First-principles data

Task: estimate the DFT-PBE result for LaLuO2S (P3m1).
Answer: atomic volume 21.9 Å^3/atom

Q: What does DFT-PBEsol give for NbW (Cmmm) (-1.5% uniaxial strain along [010])?
A: The atomic volume is 16.4 Å^3/atom.

Task: estimate the MACE-MPA-0+D3(BJ) (machine-learned potential) result for In2Ga2SSe3 (P3m1) ((0001)-plane biaxial strain: -3%).
Answer: atomic volume 25.6 Å^3/atom

Experiment gives unstrained Ti2O3 (R-3c) a volume of 10.53 Å³/atom (diffraction).
Task: estimate the GFN1-xTB (tight binding) result for tistarite (Ti2O3) (-1% uniaxial deformation along [11-20]).
Answer: atomic volume 9.4 Å^3/atom

Task: estimate the DFT (LDA) result for Ge3Si3N8 (Imm2) ((001)-plane biaxial strain: +1.5%).
Answer: atomic volume 9.1 Å^3/atom

Q: What does rVV10 give for In2Al4N3Sb3 (P3m1)?
A: The atomic volume is 19.7 Å^3/atom.

Task: estimate the MACE-MPA-0 (machine-learned potential) result for AuInSn (Cm) ((001)-plane biaxial strain: +1%).
Answer: atomic volume 25.8 Å^3/atom

Task: estimate the SevenNet-0 (machine-learned potential) result for Mg2GeSiO6 (R3) ((0001)-plane biaxial strain: +2%).
Answer: atomic volume 9.9 Å^3/atom